Computed values

| Formula | Space group | Theory | Mean atomic volume [Å³ per atom] | experimental value |
|---|---|---|---|---|
| PuH2CP2O6 | C2/m | r2SCAN | 11.7 | volume = 12.05 Å³/atom (100 K, diffraction) |
| Fe₂Ni | P3̄m1 | r2SCAN | 11.5 | - |
| Sc2PdSi | P21/m | r2SCAN | 18.8 | - |
| Ba₂BiSbTe₅ | Cmc2₁ | r2SCAN+rVV10 | 37.4 | - |
| Rb₆H₄Se | Cmcm | r2SCAN+rVV10 | 29.9 | - |
| CaLaNi₂ | Amm2 | r2SCAN | 22.3 | - |
| Heusler Co₂VSi | - | r2SCAN | 11.2 | - |
| Fe₃CuSb₈ | P2/m | r2SCAN | 21.4 | - |
| CuZr4S8 | F-43m | r2SCAN | 21.8 | - |
| Li4Sr3Sn2N6 | C2/m | r2SCAN | 14.5 | - |
| NdCo2B2 | P21/c | r2SCAN | 12.5 | NdCo2B2 (P-1): volume = 12.69 Å³/atom (300 K, diffraction) |
| La3ZnGa2 | P-3m1 | r2SCAN | 26.8 | - |
| arsenic trioxide (As₂O₃) | P2₁ | r2SCAN+rVV10 | 15.9 | As2O3 (P21/c): volume = 15.30 Å³/atom (diffraction) |
| AgZrCl₅ | C2/c | r2SCAN+rVV10 | 25.3 | - |
| LaIn | P4/mmm | r2SCAN | 30.6 | - |
| PaCuPO | P4/nmm | r2SCAN | 14.8 | - |